DFT results

Task: estimate the SCAN+rVV10 result for hexagonal SrAg3AlGa (P6_3/mmc, no. 194).
Answer: cell volume per atom 20.1 Å³ per atom

Task: estimate the LDA result for monoclinic ordered In0.8Al0.2Sb0.6P0.4 (Cm, no. 8).
Answer: E_f -0.14 eV atom⁻¹

Task: estimate the LDA result for Hf2SnGeO8 (C222).
Answer: cell volume per atom 12.7 Å³ per atom

Q: What does r²SCAN give for tetragonal Rh2CuGe (P4/mmm, no. 123)?
A: The DOS near EF (about ±0.2 eV) is 0.628 states/eV per atom and the average vF is 2.931 10⁵ m/s.

Q: What does AM05 give for trigonal AgAlS2 (P3m1, no. 156) ((11-20)-plane biaxial strain: +0.75%)?
A: The calculated minimum direct band gap is 1.837 eV.
In experiments on unstrained AgAlS2 (I-42d), the band gap is 3.13 eV (single crystal, room-temperature gap).

Q: What does GGA-PBEsol give for orthorhombic ordered Ba0.5Sr0.5SbO2Cl (Amm2, no. 38)?
A: The cell volume per atom is 19.4 Å³ per atom.

Q: What does GGA-PBEsol give for triclinic Cs2KLa3Te3Se3 (P1, no. 1)?
A: The transverse sound velocity vt of the polycrystalline aggregate is 1.786 km/s, the Debye temperature from elastic constants is 177.2 K and the hole effective mass (harmonic mean over directions) is 0.526 m0.

Task: estimate the LAK result for tetragonal YScCd (I4mm, no. 107).
Answer: DOS near EF (about ±0.2 eV) 1.487 states/eV per atom and average vF 2.118 10⁵ m/s

Task: estimate the r²SCAN+D3(BJ)-ATM result for rhombohedral AuAgCl6 (R-3, no. 148) (under biaxial strain of -1.5% in the (0001) plane, other dimensions fixed).
Answer: E_strain 1.763 meV per atom and avg. in-plane stress (+ = tension) -0.852 GPa

Task: estimate the PBEsol on HSE06 bands with spin–orbit coupling result for trigonal ordered Ga0.5Al0.5Se0.5S0.5 (P3m1, no. 156) ((0001)-plane biaxial strain: -2%).
Answer: one-third of the trace of the electron mobility tensor at 300 K 60.34 cm²/Vs, average electron mobility in the strained plane at 300 K 57.30 cm²/Vs, electron mobility perpendicular to the strained plane at 300 K 66.43 cm²/Vs, p-type carrier mobility at 300 K (orientational average) 41.71 cm²/Vs, mean in-plane hole mobility at 300 K (plane of strain) 11.66 cm²/Vs and hole mobility perpendicular to the strained plane at 300 K 101.8 cm²/Vs

Q: What does GGA-PBEsol give for monoclinic Cs2KNa3F6 (C2, no. 5)?
A: The isotropic shear modulus μ (Hill approximation) is 13.62 GPa, the modulus of elasticity (Hill average) is 35.66 GPa, the νH is 0.309, the longitudinal wave velocity of the polycrystalline aggregate is 3.681 km/s and the transverse sound velocity vt of the polycrystalline aggregate is 1.935 km/s.

Q: What does LDA give for BaMn2SbAs (I4mm) (remark: not the ground state)?
A: The DOS near EF (about ±0.2 eV) is 0.804 states/eV per atom, the spin polarisation near the Fermi level is -16.22 % and the max. atomic spin moment ms is 1.887 μ_B.

Task: estimate the GGA-PBEsol result for rhombohedral CaPbTe2 (R-3m, no. 166).
Answer: cell volume per atom 32.6 Å³ per atom

Task: estimate the HSE result for orthorhombic WMnO4 (Cmmm, no. 65).
Answer: max. atomic spin moment ms 4.311 μ_B
Measurements on WMnO4 (P2/c) find an ordered moment of 4.6 μB (for Mn, at a low temperature, by neutron powder diffraction, on a polycrystal).

Q: What does vdW-DF give for monoclinic CuHg2InTe4 (Cm, no. 8) ((010)-plane biaxial strain: +1.2%)?
A: The E_strain is 1.945 meV per atom and the avg. in-plane stress (+ = tension) is 0.651 GPa.

Q: What does PBEsol+DMFT give for VTiSn2C4 (P3m1)?
A: The maximum PM-phase persistent d-shell moment is 0.287 μ_B, the largest instantaneous d-shell magnetic moment is 1.719 μ_B and the QP mass enhancement is 1.205.

Task: estimate the WC result for Ru2AgCu3 (Amm2).
Answer: DOS near EF (about ±0.2 eV) 1.223 states/eV per atom

Task: estimate the HSE result for W3P (Pm-3n).
Answer: E_f 0.26 eV atom⁻¹

Q: What does rVV10 give for rhombohedral Cd3GeI8 (R-3m, no. 166) (under biaxial strain of +1% in the (0001) plane, other dimensions fixed)?
A: The E_strain is 1.236 meV per atom and the avg. in-plane stress (+ = tension) is 0.526 GPa.

Task: estimate the GGA-PBEsol result for monoclinic Cd2HgSe3 (Cc, no. 9) ((001)-plane biaxial strain: +0.75%).
Answer: lowest ω_opt(Γ) (< 0 if imaginary) 25.49 cm-1

Q: What does HSE give for alpha-Ti (P6_3/mmc, no. 194) ([0001] axis strained uniaxially by -2%)?
A: The DOS near EF (about ±0.2 eV) is 0.562 states/eV per atom, the average vF is 4.376 10⁵ m/s, the E_strain is 3.995 meV per atom and the longitudinal stress in uniaxial tension (+) or compression (−) is -3.782 GPa.

Task: estimate the r²SCANh result for AgPbTeF (P4/nmm) (at 3 GPa).
Answer: calculated minimum direct band gap 2.335 eV

Q: What does PET-OMat-S (machine-learned potential) give for tetragonal YRu2P2 (I4/mmm, no. 139) (+2.25% shear, axes [100] and [001])?
A: The E_strain is 2.145 meV per atom and the shearing stress is 1.900 GPa.

Q: What does GGA-PBEsol give for RuIr3 (Pm-3m)?
A: The resistivity ρ at 300 K is 5.2 μΩ-cm.